Simulation summary

crystal & space group & case & expt. & functional & remark & result \\
\hline
tetragonal Zr$_{3}$Cu$_{2}$ & I4/mmm, No. 139 & - & - & HSE06 & - & V/N 18.7 Å^3/atom \\
orthorhombic thallous chloride (TlCl) & Cmcm, No. 63 & - & TlCl (Pm-3m): volume = 29.68 Å³/atom (diffraction) & rVV10 & - & V/N 30.4 Å^3/atom \\
Sc2MnAuC & P4/mmm & at 2 GPa & - & HSE06 & not the ground state & lowest zone-centre optic mode frequency (negative when imaginary) 83.96 cm⁻¹ \\
tetradymite Bi$_{2}$Te$_{2}$S & - & +1.2% [11$\bar{2}$0]/[0001] shear strain & - & r²SCAN+rVV10 & - & lowest zone-centre optic mode frequency (negative when imaginary) 35.77 cm⁻¹ \\
orthorhombic Cu$_{2}$HgSnSe$_{2}$Te$_{2}$ & Fmm2, No. 42 & - & - & r²SCAN & - & density of states within about 0.2 eV of the Fermi energy 0.083 states/eV per atom \\
monoclinic Zr$_{6}$ScGa$_{2}$O$_{3}$ & C2/m, No. 12 & - & - & PBEsol & without LO-TO splitting & highest phonon wavenumber at q = 0 (without LO–TO splitting) 481 cm⁻¹ \\
trigonal CuAsS & P$\bar{3}$m1, No. 164 & in the unit cell of CuAsSe & - & HISS+SOC & - & calculated band-gap energy 0.00 eV \\
SrMg2BiSb & Cmcm & - & - & r²SCAN & - & calculated band-gap energy 0.56 eV \\